Computed values

SevenNet-0 (machine-learned potential) predicts that GaAlBi2 intermetallic in P-4m2, No. 115 (+1.5% [100]/[001] shear strain) (remark: without LO-TO splitting) has an ω_max(Γ) of 257 cm-1. Experiment gives Si (diamond cubic, Fd-3m) at ambient pressure a highest zone-centre phonon of 520 cm⁻¹ (single crystal, micro-Raman). EDIP (force field) predicts that R8 silicon (at 2.5 GPa) (remark: doubtful: it relaxed to a cell whose proportions differ from the given one's by over 8%; without LO-TO splitting) has an ω_max(Γ) of 632 cm-1. optB88-vdW predicts that CuCd intermetallic in Pm-3m, No. 221 (under biaxial strain of +1.5% in the (001) plane, other dimensions fixed) (remark: without LO-TO splitting) has an ω_max(Γ) of 139 cm-1. PBE+D3(BJ) predicts that Cd2PI in R3m, No. 160 (+0.75% (0001) biaxial strain) (remark: without LO-TO splitting) has an ω_max(Γ) of 300 cm-1. Experiment gives unstrained BN (hexagonal, P63/mmc) a highest zone-centre phonon of 1370 cm⁻¹ (Lorentz oscillator parameters from literature infrared data). GGA-PBE predicts that w-BN in P63mc (+1.2% biaxial strain in the (0001) plane) (remark: without LO-TO splitting) has an ω_max(Γ) of 1097 cm-1. GGA-PBEsol predicts that GaNbO4 in I-4m2 (remark: without LO-TO splitting) has an ω_max(Γ) of 665 cm-1. GGA-PBE predicts that CdZnS2 (cadmium zinc sulfide) in P-4m2, No. 115 (-4.5% (001) biaxial strain) (remark: without LO-TO splitting) has an ω_max(Γ) of 312 cm-1. GGA-PBEsol predicts that NaLaZr2O6 (sodium lanthanum zirconium oxide) in Amm2, No. 38 (remark: without LO-TO splitting) has an ω_max(Γ) of 758 cm-1. When CeB6 (Pm-3m) is measured, the highest zone-centre phonon is 1271 cm⁻¹ (single crystal, 300 K, Raman scattering). GGA-PBEsol predicts that CeB6 (cerium hexaboride) in Pm-3m, No. 221 (remark: without LO-TO splitting) has an ω_max(Γ) of 1343 cm-1. revPBE+D3 predicts that Cd2AsI in P3m1 (+4.5% shear strain between [0001] and [1-100]) (remark: without LO-TO splitting) has an ω_max(Γ) of 217 cm-1. As measured, ZrO2 (tetragonal, P42/nmc) at ambient pressure has a highest zone-centre phonon of 648 cm⁻¹ (powder, Raman spectroscopy). PET-OMat-S+D3(BJ) (machine-learned potential) predicts that tetragonal zirconia (at 2.5 GPa) (remark: without LO-TO splitting) has an ω_max(Γ) of 647 cm-1. PW91 predicts that CuSbF4 in Cmmm, No. 65 (remark: without LO-TO splitting) has an ω_max(Γ) of 406 cm-1. MACE-MPA-0 (machine-learned potential) gives Hf2ZrSnO8 (hafnium zirconium tin oxide) in Pmm2, No. 25 (remark: without LO-TO splitting) an ω_max(Γ) of 657 cm-1. PW91 predicts that HgZnS2 in P3m1 (+0.8% uniaxial strain along [0001]) (remark: without LO-TO splitting) has an ω_max(Γ) of 328 cm-1. GGA-PBE gives TiAs (titanium arsenide) in Fm-3m, No. 225 (-4.5% (001) biaxial strain) (remark: without LO-TO splitting) an ω_max(Γ) of 342 cm-1. GFN1-xTB (tight binding) predicts that hcp Ag in P63/mmc (+1.5% biaxial strain in the (0001) plane) (remark: without LO-TO splitting) has an ω_max(Γ) of 168 cm-1. MACE-MPA-0 (machine-learned potential) predicts that GaAlBAs3 in C2221, No. 20 (remark: without LO-TO splitting) has an ω_max(Γ) of 398 cm-1. SevenNet-0 (machine-learned potential) gives ErTaC2 in R-3m (remark: without LO-TO splitting) an ω_max(Γ) of 663 cm-1. GGA-PBEsol predicts that Sn3SeTe2 in P-3m1 (-1.5% biaxial strain in the (0001) plane) (remark: without LO-TO splitting) has an ω_max(Γ) of 146 cm-1. PET-OMat-S (machine-learned potential) predicts that Mn3NiF8 (manganese nickel fluoride) in P-42m, No. 111 (remark: doubtful; without LO-TO splitting) has an ω_max(Γ) of 448 cm-1. rev-vdW-DF2 predicts that Ge4Se3Te in P4mm (remark: without LO-TO splitting) has an ω_max(Γ) of 195 cm-1. GGA-PBE gives SrBaHf2O6 (strontium barium hafnium oxide) in P4/mmm, No. 123 (under biaxial strain of +1.6% in the (110) plane, other dimensions fixed) (remark: without LO-TO splitting) an ω_max(Γ) of 695 cm-1. Experimentally, GaS (P63/mmc) has a highest zone-centre phonon of 359 cm⁻¹ (layered hexagonal, Raman spectroscopy). r2SCAN+D3(BJ) predicts that 2H-gallium(II) sulfide (remark: without LO-TO splitting) has an ω_max(Γ) of 367 cm-1. GGA-PBE gives Cs2AuInBr6 (cesium gold indium bromide) in I4/mmm, No. 139 (in the Cs2AgInBr6 lattice) (remark: without LO-TO splitting) an ω_max(Γ) of 196 cm-1. SevenNet-0 (machine-learned potential) gives Ca2ZnF6 (calcium zinc fluoride) in Immm, No. 71 (remark: without LO-TO splitting) an ω_max(Γ) of 388 cm-1. PET-OMat-S (machine-learned potential) predicts that LiLaPbP2 (lithium lanthanum lead phosphide) in Pmmm, No. 47 (remark: without LO-TO splitting) has an ω_max(Γ) of 343 cm-1. LDA gives Cs2Sc2SO3 in R-3m, No. 166 (remark: without LO-TO splitting) an ω_max(Γ) of 890 cm-1. LDA gives SnPbSTe in Pmn21, No. 31 (remark: without LO-TO splitting) an ω_max(Γ) of 231 cm-1. GGA-PBE predicts that KNbS3 (potassium niobium sulfide) in R3m, No. 160 (remark: without LO-TO splitting) has an ω_max(Γ) of 383 cm-1. AM05 gives Ga2AsBi in P-4m2, No. 115 (-1.5% (110) biaxial strain) (remark: without LO-TO splitting) an ω_max(Γ) of 231 cm-1. GGA-PBEsol predicts that hexagonal rubidium antimonide (remark: without LO-TO splitting) has an ω_max(Γ) of 93 cm-1. MACE-MPA-0 (machine-learned potential) predicts that BaPbO2 (barium lead oxide) in R-3m, No. 166 (remark: without LO-TO splitting) has an ω_max(Γ) of 487 cm-1.